Simulation summary

| compound | symmetry | method | remark | V/N [Å³/atom] | experiment |
|---|---|---|---|---|---|
| Li2 O1 | Pnma | HSE06 | - | 7.5 | Li2 O1 (Fm-3m): volume = 8.23 Å³/atom (diffraction) |
| Er1 Ge1 Ti1 | P4/nmm | PBEsol | - | 20.4 | volume = 20.07 Å³/atom (diffraction) |
| Co1 Ru1 Ta1 | P63/mmc | r2SCAN | - | 13.6 | - |
| Ag1 Ba2 Cu1 F12 | C2/m | SevenNet-l3i5 (machine-learned potential) | doubtful | 14.9 | - |
| Cd3 Pd1 | P63/mmc | PET-OMat-S (machine-learned potential) | - | 20.8 | - |
| La2PTe | Pmmn | r2SCAN | - | 31.0 | - |
| Cd3 Pb1 S3 Se1 | Cm | r2SCAN | - | 27.0 | - |
| ordered Sr0.5Ca0.5RuPb2O6 | P-1 | r2SCAN | - | 14.2 | - |
| La12Ag2AuZn6Al3 | C2/m | PBEsol | - | 25.8 | - |
| Ag1 Cs2 Cu1 O2 | Fmmm | LDA | - | 23.9 | - |
| Cl3 Tc1 | C2/m | rVV10 | - | 21.7 | volume = 21.35 Å³/atom (100 K, diffraction) |
| Ni1 Ru3 | P-6m2 | PBEsol | - | 12.7 | - |